Calculated properties

| Compound | Symmetry | System | Functional | Remark | Result | measured |
|---|---|---|---|---|---|---|
| Au2AgZn | P4/mmm | at 12 GPa | HISS | without LO-TO splitting | maximum zone-center phonon frequency (no LO-TO splitting) 203 cm-1 | - |
| Heusler alloy TiRu2Ge | - | sheared by +5.4% between the [110] and [001] axes | LAK | - | near-Fermi-level density of states (DOS, window half-width ≈ 0.2 eV) 0.024 states/eV per atom | - |
| Fe2Co3Pd | P4mm | - | PBEsol | - | transverse elastic wave velocity in the polycrystal 2.954 km s⁻¹; elastic Debye temperature θ_D 435.9 K | - |
| MgPtPdGa | Pmmm | - | mBEEF | - | volume per atom 15 Å³ per atom | - |
| Y2O2Te | P-3m1 | - | MACE-MPA-0 (machine-learned potential) | - | K_0 75 GPa | - |
| Sc2CuAgSe4 | Cm | - | vdW-DF | - | calculated bandgap 1.0 eV | - |
| anatase titanium(IV) oxide | - | sheared by +4.5% between the [001] and [100] axes | r²SCAN+D3(BJ)-ATM | without LO-TO splitting | maximum zone-center phonon frequency (no LO-TO splitting) 639 cm-1 | unstrained TiO2 (anatase, I41/amd): highest zone-centre phonon = 639 cm⁻¹ (powder, Raman) |
| defect chalcopyrite magnesium gallium selenide | - | - | r²SCAN+D3(BJ) | doubtful: it includes the strain energy of another functional's geometry | formation energy per atom -0.9 eV per atom | - |
| Ca6PtAg | Amm2 | under uniaxial strain of +1.5% in the [010] direction | PBEsol | without LO-TO splitting | maximum zone-center phonon frequency (no LO-TO splitting) 197 cm-1 | - |
| ZrNbVN3 | P-3m1 | - | MS-PBEl | - | volume per atom 10 Å³ per atom | - |
| RbSrIrH6 | F-43m | - | r2SCAN | - | total (electronic + ionic) dielectric constant 8 | - |
| BSe | Fmm2 | - | HSE06 | - | calculated bandgap 2.7 eV | - |